{"compound": "SrCuGe", "space_group": "I4_1md", "method": "r²SCAN+SOC", "formation energy from the elements [eV atom⁻¹]": -0.45}
{"compound": "Cu2BiAlOSe3", "space_group": "P1", "method": "SevenNet-0 (machine-learned potential)", "cell volume per atom [Å^3/atom]": 20.6}
{"compound": "V4CrFe", "space_group": "P4/mmm", "system": "+2% biaxial strain in the (001) plane", "method": "PBEsol", "remark": "without LO-TO splitting", "maximum zone-center phonon frequency (no LO-TO splitting) [1/cm]": 335}
{"compound": "MoMn5", "space_group": "C2/m", "method": "PBEsol", "cell volume per atom [Å^3/atom]": 11.5}
{"compound": "Hg7S2Te5", "space_group": "R3m", "method": "PBEsol", "modulus of rigidity (Hill average) [GPa]": 13.49, "E_Hill [GPa]": 36.76, "C11 [GPa]": 66.68, "C12 [GPa]": 34.26, "C13 [GPa]": 31.25, "C33 [GPa]": 75.21}
{"compound": "Ag2Cu3", "space_group": "C2/m", "method": "HSE06", "computed band-gap energy [eV]": 0.00}
{"compound": "Y2NiSi", "space_group": "Amm2", "method": "HSE06", "density of states within about 0.2 eV of the Fermi energy [states/eV per atom]": 0.429, "mean Fermi speed [10⁵ m/s]": 3.338, "modulus of rigidity (Hill average) [GPa]": 41.04, "E_Hill [GPa]": 105.0, "ν_H": 0.279, "speed of sound (longitudinal, polycrystalline) [km s⁻¹]": 5.102}
{"compound": "FeCo4Zn3", "space_group": "P4/mmm", "method": "MACE-MPA-0 (machine-learned potential)", "formation energy from the elements [eV atom⁻¹]": -0.01}
{"compound": "Al2PAs", "space_group": "R-3m", "method": "r2SCAN", "electron band mass [m_0]": 0.22}
{"compound": "Y2SiGeO7", "space_group": "P2_1/m", "method": "r2SCAN", "formation energy from the elements [eV atom⁻¹]": -3.16}
{"compound": "HfCuSi2", "space_group": "P4/nmm", "method": "HSE06", "cell volume per atom [Å^3/atom]": 15.2}
{"compound": "Na2MoO2Se2", "space_group": "C2/c", "method": "PBEsol", "computed band-gap energy [eV]": 1.35}
{"compound": "Gd2Si2O7", "space_group": "C2/m", "system": "+1.5% biaxial strain in the (100) plane", "method": "rigid-ion Morse (force field)", "cell volume per atom [Å^3/atom]": 13.8, "experiment": "unstrained Gd2Si2O7 (P-1): volume = 12.29 Å³/atom (diffraction)"}
{"compound": "Ba2Sr2Ag", "space_group": "P4/mmm", "method": "PET-OMat-S (machine-learned potential)", "modulus of rigidity (Hill average) [GPa]": 7.40, "E_Hill [GPa]": 18.79, "C11 [GPa]": 25.03, "C12 [GPa]": 9.27, "C13 [GPa]": 6.69, "C33 [GPa]": 27.32}
{"compound": "RuCoGaGe", "space_group": "F-43m", "method": "AM05", "density of states within about 0.2 eV of the Fermi energy [states/eV per atom]": 0.464, "mean Fermi speed [10⁵ m/s]": 3.097, "intraband plasma frequency ω_p (isotropic average) [eV]": 4.359, "directionally averaged resistivity–mean free path product [10⁻¹⁶ Ω m²]": 16.79}
{"compound": "Ca2AuN", "space_group": "R3m", "method": "r2SCAN", "length of lattice vector a [angstrom]": 3.631, "unit-cell parameter c [angstrom]": 21.26, "ρ [g/cc]": 5.976, "average nearest-neighbor distance [angstrom]": 2.602}
{"compound": "wurtzite BeSe", "space_group": "P63mc", "method": "LDA", "energy relative to zinc blende [meV per atom]": 5.57}
{"compound": "BaGaSi", "space_group": "P-6m2", "method": "r²SCAN+D3(BJ)", "formation energy from the elements [eV atom⁻¹]": -0.57}
{"compound": "Cu2HgSnS4", "space_group": "I-42m", "system": "-1.6% uniaxial strain along [100]", "method": "r2SCAN", "unit-cell parameter c [angstrom]": 11.00, "ρ [g/cc]": 5.609, "average nearest-neighbor distance [angstrom]": 2.354, "shortest S–X distance (X in the first shell) [angstrom]": 2.304, "longest S bond length in the first coordination shell [angstrom]": 2.567, "mean lateral strain ε_lat [%]": 0.657, "experiment": "unstrained Cu2HgSnS4 (tetragonal, I-42m): density = 5.66 g/cm³ (from X-ray cell); unstrained Cu2HgSnS4 (velikite, stannite type, I-42m): a = 5.554, c = 10.911 Å"}
{"compound": "Ba3CdTa2O9", "space_group": "P-3m1", "method": "PET-MAD-S 1.6+D3(BJ) (machine-learned potential)", "cell volume per atom [Å^3/atom]": 14.4}
{"compound": "VIr7", "space_group": "Fm-3m", "method": "LDA", "formation energy from the elements [eV atom⁻¹]": -0.23}
{"compound": "Ca4Ga6O13", "space_group": "I-43m", "method": "HSE06", "remark": "without LO-TO splitting", "maximum zone-center phonon frequency (no LO-TO splitting) [1/cm]": 758}
{"compound": "LaLu3Se4F4", "space_group": "Imm2", "method": "SevenNet-0 (machine-learned potential)", "remark": "without LO-TO splitting", "maximum zone-center phonon frequency (no LO-TO splitting) [1/cm]": 363}
{"compound": "Zn2Cd4SeTe5", "space_group": "P3m1", "system": "+3% biaxial strain in the (0001) plane, other dimensions held", "method": "BEEF-vdW", "computed E_g^dir [eV]": 0.308}
{"compound": "Cd3Pt4Li", "space_group": "I4/mmm", "method": "HSE06", "density of states within about 0.2 eV of the Fermi energy [states/eV per atom]": 0.245}
{"compound": "Li2CuGaF6", "space_group": "C2/m", "method": "r²SCAN+D4", "formation energy from the elements [eV atom⁻¹]": -2.63}
{"compound": "La2W4Pb2SiGeC2", "space_group": "I4mm", "method": "r2SCAN", "density of states within about 0.4 eV of the Fermi energy [states/eV per atom]": 0.454, "highest Γ-point phonon frequency of the simulation cell [1/cm]": 695.3, "mixing energy relative to La2W4SiGe3C2 and La2W4Pb3SiC2 in the I4mm structure [meV per atom]": -35.54}
{"compound": "Hf3Mo", "space_group": "Immm", "method": "LDA", "remark": "without LO-TO splitting", "maximum zone-center phonon frequency (no LO-TO splitting) [1/cm]": 195}
{"compound": "CdHgS2", "space_group": "P-4m2", "system": "at 8 GPa", "method": "Stillinger-Weber (force field)", "remark": "without LO-TO splitting", "maximum zone-center phonon frequency (no LO-TO splitting) [1/cm]": 412}
{"compound": "WGe5C6", "space_group": "C222", "system": "at 6 GPa", "method": "PET-OMAD-S (machine-learned potential)", "remark": "without LO-TO splitting", "maximum zone-center phonon frequency (no LO-TO splitting) [1/cm]": 801}
{"compound": "HfGaAl2", "space_group": "I4/mmm", "method": "PET-OMat-S (machine-learned potential)", "cell volume per atom [Å^3/atom]": 17.3}
{"compound": "VPdS2", "space_group": "R-3m", "method": "PET-OMat-S (machine-learned potential)", "remark": "without LO-TO splitting", "maximum zone-center phonon frequency (no LO-TO splitting) [1/cm]": 479}